Computed values

## PtPdSi<sub>2</sub> [Pmc2<sub>1</sub>], bismuth incorporated on the silicon sublattice (next to 4 Pd, 2 Pt and 2 Si), 1 in 16
LDA results
mean density of states in a window of roughly ±0.4 eV centred on E<sub>F</sub>: 0.278 states/eV per atom

## Sn<sub>2</sub>SSe<sub>3</sub> [Cm], sheet, 2 layers
r2SCAN+D3(BJ) results
remark: doubtful
conduction-band effective mass: 0.33 m_0

## AlB<sub>2</sub>N<sub>3</sub> [Amm2]
rVV10 results
calculated band gap E<sub>g</sub>: 3.27 eV

## Ta<sub>3</sub>NbS<sub>7</sub>Se [P3m1], antimony incorporated on the selenium sublattice, 1 in 4
PBE+D3(BJ) results
substitution energy E<sub>sub</sub>: 1.43 eV

## IrPtCoAl<sub>3</sub>(110) surface [P4mm], 6.1 Å film
GGA-PBEsol results
nearest-neighbor distance averaged over all atoms: 2.513 Å
vertical distance between the film's topmost and bottommost nuclei: 4.344 Å
shortest interatomic distance: 2.384 Å

## Pt<sub>3</sub>Au<sub>2</sub>Ag [Amm2]
revPBE results
mean density of states in a window of roughly ±0.4 eV centred on E<sub>F</sub>: 0.513 states/eV per atom

## Al<sub>2</sub>TeSe, sheet
rSCAN results
remark: doubtful
ionization energy: 5.45 eV

## TaTe<sub>4</sub>, (110) film, about 9 Å thick
GGA-PBEsol results
unit-cell parameter a: 6.786 Å
unit cell dimension b: 9.205 Å
nearest-neighbor distance averaged over all atoms: 2.832 Å
z<sub>max</sub> − z<sub>min</sub> of the atomic positions: 8.386 Å

## BaCl<sub>2</sub>(10-10) surface [P-62m], 13.9 Å film
GGA-PBE results
remark: doubtful: it includes the strain energy of another functional's geometry
surface energy σ: 0.22 J/m2

## HfWO<sub>5</sub> [Pm], nitrogen incorporated on the oxygen sublattice (site 2 of 5), 10% N
GGA-PBEsol results
unit-cell parameter a: 3.842 Å
unit cell dimension b: 3.803 Å
unit-cell parameter c: 6.532 Å
mean distance between the dopant and its 2 nearest neighbours: 2.064 Å
ΔV<sub>atom</sub>/V<sub>atom</sub>: -0.808 %

## RbAsF<sub>6</sub>(11-20) surface [R-3], 11.4 Å film
PET-OMAD-S (machine-learned potential) results
surface energy σ: 0.07 J/m2

## Al<sub>3</sub>GaTe<sub>2</sub>Se<sub>2</sub> [C2]
GGA-PBEsol results
V/N: 24.2 Å^3/atom

## R8 Ge [R-3]
GGA-PBE results
mean density of states in a window of roughly ±0.4 eV centred on E<sub>F</sub>: 0.137 states/eV per atom

## Li<sub>2</sub>ZrWO<sub>6</sub> [R3], tantalum incorporated on the tungsten sublattice, 1 in 4
GGA-PBEsol results
net magnetic moment of the simulation cell (spin only): 0.999 μB
highest spin moment of any atom: 0.136 μB

## NbVN<sub>2</sub> [P-6]
vdW-DF results
mean density of states in a window of roughly ±0.4 eV centred on E<sub>F</sub>: 0.171 states/eV per atom

## Zr<sub>4</sub>Ti<sub>4</sub>N<sub>5</sub> [P-4m2], carbon incorporated on the nitrogen sublattice (next to 2 Ti and 4 Zr), 20% C
LDA (VWN) results
mean density of states in a window of roughly ±0.4 eV centred on E<sub>F</sub>: 0.591 states/eV per atom

## RhF<sub>3</sub> [R-3c], neutral rhodium vacancy, 32-atom cell, Rh-rich
PET-OMat-S (machine-learned potential) results
formation energy E<sub>f</sub>: 3.31 eV

## SiGe [P3m1], (11-20) surface, 4.0 Å film, hydrogen-capped
GGA-PBE results
surface formation energy with respect to the bulk and H<sub>2</sub> molecules: 0.207 J/m2

## ScBSe<sub>3</sub> [I-4m2], germanium incorporated on the boron sublattice, under -1.5% of biaxial strain in the (001) plane (on the ordered crystal's own axes), 1 in 5
GGA-PBE results
substitution energy E<sub>sub</sub>: -1.09 eV

## FeB-type HfSi(010) surface, 7.5 Å film
rev-vdW-DF2 results
mean density of states in a window of roughly ±0.2 eV centred on E<sub>F</sub>: 0.455 states/eV per atom

## Cd<sub>3</sub>HgSe<sub>2</sub>Te<sub>2</sub> [Pmm2], arsenic incorporated on the tellurium sublattice (next to 4 Cd), under -1% of biaxial strain in the (001) plane ({001} on the underlying tetragonal axes), 12.5% As
LDA results
unit-cell parameter a: 4.380 Å
unit cell dimension b: 4.383 Å
unit-cell parameter c: 12.44 Å
mean distance between the dopant and its 4 nearest neighbours: 2.553 Å
ΔV<sub>atom</sub>/V<sub>atom</sub>: -0.994 %

## PbSnO<sub>2</sub>(11-20) surface [R3m], 5.7 Å film
LDA results
electron affinity χ: 3.74 eV

## Mo(001) surface [Im-3m], 9.5 Å film
LDA results
remark: doubtful: it includes the strain energy of another functional's geometry
surface energy σ: 3.61 J/m2
experiment: Mo (Im-3m): mean surface energy = 1.96 J/m² (solid-vapor, at the melting point)

## Ba<sub>2</sub>SnO<sub>4</sub> [I4/mmm], gallium incorporated on the tin sublattice, 1 in 5
GGA-PBE results
net magnetic moment of the simulation cell (spin only): 1 μB
highest spin moment of any atom: 0.127 μB

## monoclinic InGaO<sub>3</sub>(100) surface [C2/m], 19.0 Å film
GGA-PBE results
remark: doubtful: it includes the strain energy of another functional's geometry
surface energy σ: 0.37 J/m2

## Hf<sub>3</sub>ZrSe<sub>8</sub> [C2/m], sheet, 2 layers
r2SCAN+D3(BJ) results
cleavage energy: 0.36 J/m2

## Mg<sub>3</sub>ZnO<sub>4</sub> [R-3m], neutral zinc vacancy, 32-atom cell
GGA-PBEsol results
average outward relaxation of the first-neighbor shell around the defect: 0.078 Å
greatest distance moved by any host atom: 0.097 Å

## Ga<sub>2</sub>CO(11-20) surface [R3m], 8.2 Å film
GGA-PBEsol results
remark: doubtful: the gap is so narrow that the bands may be crossed or inverted
calculated minimum vertical band gap: 0.178 eV

## Al2TaNbN4O2 [P1], neutral Al vacancy (site 1 of 2), 30-atom cell
WC results
calculated largest energy gap near the Fermi level: 2.370 eV
calculated HOMO-LUMO energy gap ΔE<sub>HL</sub>: 0.000 eV

## W2S3Te [Pmn21], sheet, 2 layers
HSE06@PBE results
calculated band gap E<sub>g</sub>: 1.20 eV

## K<sub>4</sub>Cl<sub>3</sub>Br [R-3m], neutral bromine vacancy, under +1% of biaxial strain in the (0001) plane ({111} on the underlying cubic axes), 32-atom cell
GGA-PBEsol results
remark: doubtful
net magnetic moment of the simulation cell (spin only): 0.997 μB

## bulk Janus 3R-MoSSe
LDA results
calculated band gap E<sub>g</sub>: 0.60 eV
experiment: MoSSe (P3m1): optical gap = 1.68 eV (film, 1 layer, photoluminescence)